{"formula": "ZrTa4", "sg": "I4/m", "case": "Sc substituting for Ta, 1 in 20", "xc": "HSE03", "density of states within about 0.4 eV of the Fermi level [states/eV per atom]": 1.151}
{"formula": "FeCoNiB3", "sg": "Cm", "case": "neutral Ni vacancy (site 1 of 2), 36-atom cell", "xc": "HISS", "density of states within about 0.4 eV of the Fermi level [states/eV per atom]": 0.148, "spin polarisation near the Fermi level [%]": 17.77, "net spin moment of the cell [μB]": 18.09, "largest spin moment on one atom [μB]": 2.490}
{"formula": "Ca4AuGa3", "sg": "Pmm2", "case": "neutral antisite Au on the Ga sublattice (site 2 of 3), 32-site supercell", "xc": "HSE", "density of states within about 0.4 eV of the Fermi level [states/eV per atom]": 0.555}
{"formula": "TaPt12Al3", "sg": "P4/mmm", "xc": "TM", "density of states within about 0.4 eV of the Fermi level [states/eV per atom]": 0.446}
{"formula": "L12 TaIr3", "xc": "r²SCAN", "density of states within about 0.4 eV of the Fermi level [states/eV per atom]": 0.355}
{"formula": "C14 NbCo2", "sg": "P63/mmc", "case": "substitutional Hf impurity at the Nb site, sublattice concentration 1/12", "xc": "r2SCAN+rVV10", "density of states within about 0.4 eV of the Fermi level [states/eV per atom]": 1.176, "spin polarisation near the Fermi level [%]": -19.32, "net spin moment of the cell [μB]": 42.23, "largest spin moment on one atom [μB]": 1.781}
{"formula": "Ta3W3C2N4", "sg": "P3m1", "xc": "rMGGAC", "density of states within about 0.4 eV of the Fermi level [states/eV per atom]": 0.177}
{"formula": "Ba4Ru3O10", "sg": "Cmce", "xc": "WC", "density of states within about 0.4 eV of the Fermi level [states/eV per atom]": 0.526, "spin polarisation near the Fermi level [%]": -14.34, "largest spin moment on one atom [μB]": 0.898, "experimental value": "ordered moment 1 μB (for Ru, neutron powder diffraction)"}
{"formula": "WAl5", "sg": "P6322", "case": "substitutional Ta impurity at the W site, sublattice concentration 1/6", "xc": "HSE", "density of states within about 0.4 eV of the Fermi level [states/eV per atom]": 0.137}
{"formula": "CaMgGa2", "sg": "P4/mmm", "case": "substitutional Ag impurity at the Mg site, sublattice concentration 1/8", "xc": "PBEsol+SOC", "density of states within about 0.4 eV of the Fermi level [states/eV per atom]": 0.336}
{"formula": "Sn2GeTe2Se2", "sg": "C2/m", "xc": "DFT-LDA", "density of states within about 0.4 eV of the Fermi level [states/eV per atom]": 0.372, "shear modulus (Hill average) [GPa]": 16.10, "Young's modulus (Hill average) [GPa]": 43.81, "highest zone-centre vibration of the computed cell [cm⁻¹]": 179.7, "energy of mixing from Sn2GeTe4 and Sn2GeSe4 in the C2/m structure [meV/atom]": 12.78, "Poisson's ratio (Hill average)": 0.360}
{"formula": "Mg4Au3Bi", "sg": "R-3m", "case": "substitutional Pt impurity at the Au site (8-fold site), 16.7% Pt substitution", "xc": "AM05", "density of states within about 0.4 eV of the Fermi level [states/eV per atom]": 0.305}
{"formula": "Ti3TaAl2N2", "sg": "P3m1", "case": "substitutional O impurity at the N site (next to 3 Ta and 3 Ti), sublattice concentration 1/8", "xc": "GGA-PBEsol", "density of states within about 0.4 eV of the Fermi level [states/eV per atom]": 0.453}
{"formula": "La2ScZrAs4", "sg": "P2/m", "case": "neutral La-on-Sc antisite, 32-atom cell", "xc": "HSE", "density of states within about 0.4 eV of the Fermi level [states/eV per atom]": 0.233}
{"formula": "PdAgTl2Cl6", "sg": "I4/m", "case": "In substituting for Tl, 1 in 6", "xc": "r²SCAN", "density of states within about 0.4 eV of the Fermi level [states/eV per atom]": 0.228}
{"formula": "BeCu3Se2Te2", "sg": "C2", "xc": "GGA-PBEsol", "density of states within about 0.4 eV of the Fermi level [states/eV per atom]": 0.568, "energy of mixing from Be2SeTe and Cu2SeTe in the I-42d structure [meV/atom]": 15.61}
{"formula": "Rh2Al5", "sg": "P63/mmc", "case": "Mg substituting for Al (next to 8 Al and 4 Rh), 1 in 20", "xc": "rev-vdW-DF2", "density of states within about 0.4 eV of the Fermi level [states/eV per atom]": 0.256}
{"formula": "TiRh3", "sg": "Pm-3m", "xc": "WC", "density of states within about 0.4 eV of the Fermi level [states/eV per atom]": 0.909}
{"formula": "A15 V3Au", "sg": "Pm-3n", "xc": "r²SCAN", "density of states within about 0.4 eV of the Fermi level [states/eV per atom]": 1.332}
{"formula": "Zr4OsRu3Fe4Sn4", "sg": "P-43m", "xc": "OFR2", "density of states within about 0.4 eV of the Fermi level [states/eV per atom]": 0.323}
{"formula": "Hf6MnAs2", "sg": "P-62m", "case": "Si substituting for As, 1 in 6", "xc": "r²SCAN", "density of states within about 0.4 eV of the Fermi level [states/eV per atom]": 0.628, "spin polarisation near the Fermi level [%]": 4.32, "net spin moment of the cell [μB]": 8.658, "largest spin moment on one atom [μB]": 2.595}
{"formula": "Ta4Nb2Mo", "sg": "Cmmm", "xc": "HSE12s+SOC", "density of states within about 0.4 eV of the Fermi level [states/eV per atom]": 0.696, "energy of mixing from Ta4Nb3 and Ta4Mo3 in the P6/mmm structure [meV/atom]": -10.87}
{"formula": "NbIr", "sg": "P4/mmm", "case": "Lu substituting for Nb, 1 in 16", "xc": "HSE12s", "density of states within about 0.4 eV of the Fermi level [states/eV per atom]": 0.677}
{"formula": "Ca2MgPt4Al3", "sg": "P-4m2", "case": "substitutional Li impurity at the Mg site, sublattice concentration 1/4", "xc": "HSE", "density of states within about 0.4 eV of the Fermi level [states/eV per atom]": 0.319}
{"formula": "HfWZn4", "sg": "F-43m", "case": "neutral missing Zn atom, 24-site supercell", "xc": "GGA-PBEsol", "density of states within about 0.4 eV of the Fermi level [states/eV per atom]": 0.707}
{"formula": "Sc2AgGa", "sg": "Fm-3m", "case": "neutral interstitial C, 32-site supercell", "xc": "vdW-DF", "density of states within about 0.4 eV of the Fermi level [states/eV per atom]": 0.761}
{"formula": "VW2Si6", "sg": "I4/mmm", "xc": "HSE", "density of states within about 0.4 eV of the Fermi level [states/eV per atom]": 0.205}
{"formula": "HfZr2Ti2N5", "sg": "Immm", "case": "neutral Zr vacancy, 50-atom cell", "xc": "AM05", "density of states within about 0.4 eV of the Fermi level [states/eV per atom]": 0.362}
{"formula": "MgLaPd", "sg": "P-62m", "case": "neutral antisite La on the Mg sublattice, 27-site supercell", "xc": "r²SCAN", "density of states within about 0.4 eV of the Fermi level [states/eV per atom]": 0.725}
{"formula": "TaReSi", "sg": "P31m", "case": "neutral missing Si atom (9-fold site), 27-site supercell", "xc": "HSE03", "density of states within about 0.4 eV of the Fermi level [states/eV per atom]": 0.337}
{"formula": "Zn2Pt16Si9", "sg": "P1", "case": "dopants on mutually distant sites", "xc": "r²SCAN", "density of states within about 0.4 eV of the Fermi level [states/eV per atom]": 0.234}
{"formula": "Mg2Pd5Al", "sg": "Pbam", "xc": "r²SCAN", "density of states within about 0.4 eV of the Fermi level [states/eV per atom]": 0.225}